Sr2Ir2O7 in Fd-3m was studied in r²SCAN, where its modulus of elasticity in shear equals 83 GPa and its Young's modulus equals 215 GPa. Within r²SCAN, Ca2IrNbO6 in #14 is found to have a modulus of elasticity in shear of 80 GPa and a Young's modulus of 210 GPa. Sc4O5 in I4/m was studied in PBEsol, where its modulus of elasticity in shear equals 104 GPa and its Young's modulus equals 259 GPa. SrTa3O8 in #38 was studied in r²SCAN, where its modulus of elasticity in shear equals 95 GPa and its Young's modulus equals 247 GPa. LaSn3 in #166 was studied in LDA, where its modulus of elasticity in shear equals 24 GPa and its Young's modulus equals 64 GPa. Experiment gives LaSn3 (Pm-3m) a Young's modulus of 64 GPa (nanoindentation). ZrNb2SbTe6 in #139 was studied in r2SCAN+rVV10, where its modulus of elasticity in shear equals 67 GPa and its Young's modulus equals 163 GPa. NiCu3Ga4Al4 in #215 was studied in PBEsol, where its modulus of elasticity in shear equals 50 GPa and its Young's modulus equals 129 GPa. Within r²SCAN, half-Heusler MgPtSn is found to have a modulus of elasticity in shear of 36 GPa and a Young's modulus of 96 GPa.